Ba$_2$Br$_2$O (space group Ibam) by HSE06 hybrid DFT => theoretical least direct gap 4.68 eV
fluorite-type strontium dichloride (space group Fm$\bar{3}$m) by HSE06 hybrid DFT => theoretical least direct gap 6.83 eV [measured: band gap = 7.5 eV (Cl K and L2)]
BaS$_3$Te (space group Pnma) by HSE06 hybrid DFT => theoretical least direct gap 2.95 eV
diyttrium trisulfide (space group R$\bar{3}$c) by HSE06 hybrid DFT => theoretical least direct gap 3.70 eV [measured: Y2S3 (monoclinic, P21/m): band gap = 2.58 eV]
BeF$_6$KY (space group P2$_1$/m) by HSE06 hybrid DFT => theoretical least direct gap 9.98 eV
AlGeS (space group R$\bar{3}$m) by HSE06 hybrid DFT => theoretical least direct gap 1.04 eV
AgGaTe$_3$Zn (space group C222$_1$) by HSE06 hybrid DFT => theoretical least direct gap 1.39 eV
NiSbY (space group F$\bar{4}$3m) by HSE06 hybrid DFT => theoretical least direct gap 1.50 eV
orthorhombic perovskite gadolinium orthogallate by HSE06 hybrid DFT => theoretical least direct gap 5.67 eV
Ba3Mn2O8 (space group R-3m) by r²SCAN+U => theoretical least direct gap 2.17 eV
MgO$_2$Zn (space group P3m1) by HSE06 hybrid DFT => theoretical least direct gap 3.53 eV, density 4.26 g/cm³, energy above competing phases 42 meV/atom [measured: MgO2Zn (alloy, P63mc): band gap = 4.5 eV (film)]
MnSe2O5 (space group C2/c) by r²SCAN+U => theoretical least direct gap 2.82 eV, theoretical band gap with spin-orbit coupling 2.75 eV
KO$_3$RbSi (space group C2/m) by HSE06 hybrid DFT => theoretical least direct gap 5.87 eV
CsCuSe$_4$Tb$_2$ (space group Cmcm) by HSE06 hybrid DFT (remark: 4f levels left out) => theoretical least direct gap 1.90 eV
Cu$_2$KS$_4$V (space group Ama2) by HSE06 hybrid DFT => theoretical least direct gap 2.17 eV
Cs$_2$P$_4$SiZn$_3$ (space group C222) by LAK => theoretical least direct gap 1.03 eV, theoretical band gap with spin-orbit coupling 1.01 eV